hexagonal CsAs4N3O6 (space group P6/mmm, hexagonal); DD-r2SCANH; strong-absorption onset (α = 10 μm⁻¹) 6.109 eV; 589 nm reflectivity 8.378 %; index of refraction at 589 nm 1.815; optical constant k at λ = 589 nm 0.000; index of refraction at 193 nm 2.296; optical constant k at λ = 193 nm 0.667
Fe2MnNi5 (space group Pmmm); DFT (r2SCAN); magnetic moment 1.6 Bohr magnetons per atom
tetragonal Ni2AgPb (space group I4/mmm, tetragonal); WC (remark: doubtful: it includes the strain energy of another functional's geometry); E − E(I4/mmm) 0.33 meV per atom
rhombohedral AuCuBr6 (space group R-3, rhombohedral); PET-OMat-S (machine-learned potential); cell volume per atom 29 A^3/atom
rhombohedral AlAgF6 (space group R-3, rhombohedral), -1% strain applied along the [0001] axis; AM05; energy difference ΔE with respect to the unstrained lattice 0.151 meV per atom; σ_uniaxial (tensile > 0) -0.446 GPa
hexagonal MgNi2Te3 (space group P6322, hexagonal), (0001) plane strained biaxially by -1.6%; hybrid DFT (HSE06); cell volume per atom 20 A^3/atom
trigonal CaZn5O6 (space group P3m1, trigonal); DFT (r2SCAN); orientationally averaged effective hole mass (harmonic average) 0.956 m_0
Al4InGaP4As2 (space group Cm), +4.5% uniaxial strain along [001]; DFT (PBEsol); cell volume per atom 22 A^3/atom
tetragonal Bi3S3O2 (space group I4/mmm, tetragonal), at a pressure of 1 GPa; rev-vdW-DF2; cell volume per atom 21 A^3/atom [measured: Bi3S3O2 (I4/mmm) at ambient pressure: volume = 20.31 Å³/atom (diffraction)]
wolframite-type InVO4 (space group P2/c), +2.4% biaxial strain in the (001) plane, other dimensions held; DFT (r2SCAN); ⟨d_NN⟩ 1.853 angstrom; minimum distance from O to its nearest neighbors 1.754 angstrom; longest O bond length in the first coordination shell 2.364 angstrom
tetragonal Ti8N (space group P42/mnm, tetragonal); PET-OMat-S (machine-learned potential); lowest zone-centre optic mode frequency (negative when imaginary) -51.17 cm^-1
rhombohedral AlZn2SbO6 (space group R3, rhombohedral); hybrid DFT (HSE06) (remark: doubtful: it includes the strain energy of another functional's geometry); ΔE_f -1.9 eV per atom
monoclinic CsRbAgSb (space group P21/m, monoclinic); TASK; orientationally averaged effective hole mass (harmonic average) 2.614 m_0
trigonal LiTlTiF6 (space group P312, trigonal), +3% (0001) biaxial strain, out-of-plane dimension fixed; SevenNet-0 (machine-learned potential); energy difference ΔE with respect to the unstrained lattice 5.382 meV per atom; mean in-plane normal stress in the tension-positive convention 1.592 GPa
tetragonal Sc6Ni2Ga3Sn (space group I4mm, tetragonal); MACE-MPA-0 (machine-learned potential); bulk modulus B_0 80 GPa
triclinic LaNa2BiS4 (space group P-1, triclinic), -3% strain applied along the [001] axis; LAK; calculated smallest direct gap 3.235 eV
tetragonal Cu4AgAl5 (space group P4/mmm, tetragonal); SOGGA11; calculated VBM–CBM gap 0.0 eV
monoclinic Cu3PtZn (space group C2/c, monoclinic); DFT (PBEsol); bulk modulus B_0 178 GPa
trigonal MgHg2Se3 (space group P-3m1, trigonal); DFT (r2SCAN); ΔE_f -0.5 eV per atom
rhombohedral NbVRu3Pb2 (space group R3m, rhombohedral); DFT (r2SCAN); D_calc 11.60 g/cm3; ⟨d_NN⟩ 2.683 angstrom; cell length a 4.446 angstrom; c lattice constant 21.61 angstrom; mean radius of the first coordination shell around the lead site 2.939 angstrom
tetragonal Ti3Co5Al2 (space group P4/mmm, tetragonal), (001) plane strained biaxially by -1.2%; WC (remark: doubtful); magnetic moment 0.2 Bohr magnetons per atom
hexagonal TaCuSi (space group P63/mmc, hexagonal); SevenNet-0 (machine-learned potential); cell volume per atom 14 A^3/atom
cubic SnHg3S4 (space group P-43m, cubic), +2% (001) biaxial strain, out-of-plane dimension fixed; CAM-B3LYP+SOC; calculated VBM–CBM gap 3.3 eV
tetragonal Ba3Ga2O6 (space group I4/mmm, tetragonal), at a pressure of 5 GPa; DFT (r2SCAN); calculated smallest direct gap 2.084 eV